Calculations on YSb2O4Cl in P4/mmm with r2SCAN yield a C13 of 34.01 GPa, a C33 of 98.49 GPa, a C44 of 26.27 GPa, a Hill-averaged Poisson ratio of 0.269, a longitudinal acoustic velocity (polycrystalline average) of 5.045 km/s and a S-wave velocity of the polycrystalline material of 2.836 km/s.

With r2SCAN, we obtain for Co4Ga3Ge in R-3m (on the lattice of Co4Ga3Sn) a C13 of 81.19 GPa, a C33 of 193.0 GPa, a C44 of 56.21 GPa, a largest atomic spin magnetic moment of 0.856 μ_B, a Hill-averaged Poisson ratio of 0.298 and a longitudinal acoustic velocity (polycrystalline average) of 4.882 km/s.

With r2SCAN, we obtain for Mg3ZnSTe3 in R3m a C13 of 27.53 GPa, a C33 of 73.97 GPa, a C44 of 15.17 GPa, a Hill-averaged Poisson ratio of 0.329, a longitudinal acoustic velocity (polycrystalline average) of 4.159 km/s and a S-wave velocity of the polycrystalline material of 2.097 km/s.

With r2SCAN, we obtain for Mg4STe3 in P3m1 a C13 of 28.73 GPa, a C33 of 67.67 GPa, a C44 of 12.31 GPa, a Hill-averaged Poisson ratio of 0.344, a longitudinal acoustic velocity (polycrystalline average) of 4.168 km/s and a S-wave velocity of the polycrystalline material of 2.033 km/s.

Calculations on HfTiZr4In4 in P4/m with PBEsol yield a C13 of 84.77 GPa, a C33 of 139.5 GPa, a C44 of 86.31 GPa, a largest atomic spin magnetic moment of 0.815 μ_B, a Hill-averaged Poisson ratio of 0.269 and a longitudinal acoustic velocity (polycrystalline average) of 4.820 km/s.

Calculations on TiWAl10 in P312 with PBEsol yield a C13 of 63.28 GPa, a C33 of 227.2 GPa, a C44 of 84.73 GPa, a largest atomic spin magnetic moment of 0.305 μ_B, a Hill-averaged Poisson ratio of 0.245 and a longitudinal acoustic velocity (polycrystalline average) of 6.815 km/s.

Calculations on vanadium diarsenide in I4/mmm with r2SCAN yield a C13 of 97.28 GPa, a C33 of 123.9 GPa, a C44 of 56.54 GPa, a Hill-averaged Poisson ratio of 0.282, a longitudinal acoustic velocity (polycrystalline average) of 5.299 km/s and a S-wave velocity of the polycrystalline material of 2.921 km/s.

Calculations on MnFe8Co3Pd4 in P4mm with r2SCAN yield a C13 of 146.8 GPa, a C33 of 219.3 GPa, a C44 of 111.6 GPa, a largest atomic spin magnetic moment of 3.470 μ_B, a Hill-averaged Poisson ratio of 0.300 and a longitudinal acoustic velocity (polycrystalline average) of 5.607 km/s.

With r2SCAN, we obtain for Bi2Sb4O8BrCl in I4/mmm (at the lattice parameters of In2Sb4O8BrCl) a C13 of 61.96 GPa, a C33 of 126.7 GPa, a C44 of 44.98 GPa, a Hill-averaged Poisson ratio of 0.297, a longitudinal acoustic velocity (polycrystalline average) of 4.814 km/s and a S-wave velocity of the polycrystalline material of 2.586 km/s.

Calculations on CdHg3Zn4Te8 in P3m1 with r2SCAN yield a C13 of 28.01 GPa, a C33 of 82.27 GPa, a C44 of 15.42 GPa, a Hill-averaged Poisson ratio of 0.321, a longitudinal acoustic velocity (polycrystalline average) of 3.232 km/s and a S-wave velocity of the polycrystalline material of 1.658 km/s.

Calculations on MgInAsSe in R3m with r2SCAN yield a C13 of 30.51 GPa, a C33 of 89.12 GPa, a C44 of 18.08 GPa, a Hill-averaged Poisson ratio of 0.313, a longitudinal acoustic velocity (polycrystalline average) of 4.337 km/s and a S-wave velocity of the polycrystalline material of 2.261 km/s.

Calculations on InGa2Al3P6 in P3m1 with PBEsol yield a C13 of 40.91 GPa, a C33 of 172.6 GPa, a C44 of 35.08 GPa, a Hill-averaged Poisson ratio of 0.274, a calculated Vickers hardness (empirical relation) of 6.586 GPa and a longitudinal acoustic velocity (polycrystalline average) of 6.403 km/s.

Calculations on V2PdCu in P4/mmm with r2SCAN yield a C13 of 151.6 GPa, a C33 of 296.9 GPa, a C44 of 117.8 GPa and a Hill-averaged Poisson ratio of 0.334.

With rVV10, we obtain for Co3AgAl4 in P3m1 (on the lattice of Co3CuAl4) a C13 of 90.79 GPa, a C33 of 272.1 GPa, a C44 of 42.77 GPa, a largest atomic spin magnetic moment of 1.262 μ_B and a Hill-averaged Poisson ratio of 0.345.

Calculations on CuFeSb in P4/nmm with rVV10 yield a C13 of 62.88 GPa, a C33 of 163.1 GPa, a C44 of 43.76 GPa, a largest atomic spin magnetic moment of 2.407 μ_B, a MAE (positive for easy axis) of -0.164 meV per atom and a uniaxial magnetocrystalline anisotropy constant K_u (positive for easy axis) of -1.591 MJ/m³. Measurements on it find an ordered moment of 1.5 μB (for Fe, neutron powder diffraction).

Calculations on Cr3AlN2 in P63/mmc (on the lattice of Ti3AlN2) with PBEsol yield a C13 of 33.50 GPa, a C33 of 181.2 GPa, a C44 of 43.39 GPa, a largest atomic spin magnetic moment of 2.108 μ_B, a Hill-averaged Poisson ratio of 0.144 and a longitudinal acoustic velocity (polycrystalline average) of 5.016 km/s.

With LDA, we obtain for CsNa2Cl3 in P-3m1 a C13 of 22.33 GPa, a C33 of 45.35 GPa, a C44 of 21.44 GPa, a Hill-averaged Poisson ratio of 0.289, a longitudinal acoustic velocity (polycrystalline average) of 3.761 km/s and a S-wave velocity of the polycrystalline material of 2.050 km/s.

Calculations on Lu3Co2Zn in P4/mmm (at the lattice parameters of Y3Co2Zn) with PBEsol yield a C13 of 37.17 GPa, a C33 of 111.9 GPa, a C44 of 39.43 GPa, a largest atomic spin magnetic moment of 0.597 μ_B, a Hill-averaged Poisson ratio of 0.233 and a longitudinal acoustic velocity (polycrystalline average) of 3.451 km/s.

Calculations on BeMg2Se2Te in P3m1 with PBEsol yield a C13 of 32.64 GPa, a C33 of 95.35 GPa, a C44 of 14.42 GPa, a Hill-averaged Poisson ratio of 0.333, a longitudinal acoustic velocity (polycrystalline average) of 4.477 km/s and a S-wave velocity of the polycrystalline material of 2.242 km/s.

With PBEsol, we obtain for NaBaAgGeS4 in I-4 a C13 of 28.84 GPa, a C33 of 51.95 GPa, a C44 of 15.90 GPa, a Hill-averaged Poisson ratio of 0.337, a longitudinal acoustic velocity (polycrystalline average) of 3.951 km/s and a S-wave velocity of the polycrystalline material of 1.958 km/s.

Calculations on RbKCdO2 in I4mm with PBEsol yield a C13 of 23.80 GPa, a C33 of 82.63 GPa, a C44 of 9.07 GPa, a median ħω of optical transitions of 5.493 eV, a Hill-averaged Poisson ratio of 0.310 and a longitudinal acoustic velocity (polycrystalline average) of 3.452 km/s.

With rVV10, we obtain for CoPd4Zn in P4/mmm a C13 of 145.0 GPa, a C33 of 186.5 GPa, a C44 of 85.32 GPa, a largest atomic spin magnetic moment of 2.095 μ_B, a uniaxial magnetocrystalline anisotropy constant K_u (positive for easy axis) of -0.473 MJ/m³ and an orbital magnetic moment μ_L of the most magnetic species of 0.119 μ_B.

Calculations on Mn2Co3Si in P6_3/mmc with PBEsol yield a C13 of 107.6 GPa, a C33 of 289.0 GPa, a C44 of 70.64 GPa, a largest atomic spin magnetic moment of 3.171 μ_B, a Hill-averaged Poisson ratio of 0.311 and a longitudinal acoustic velocity (polycrystalline average) of 5.964 km/s.

Calculations on Mn4FePtNi4 in P4mm with PBEsol yield a C13 of 157.2 GPa, a C33 of 172.9 GPa, a C44 of 120.8 GPa, a largest atomic spin magnetic moment of 3.440 μ_B, a Hill-averaged Poisson ratio of 0.360 and a longitudinal acoustic velocity (polycrystalline average) of 5.007 km/s.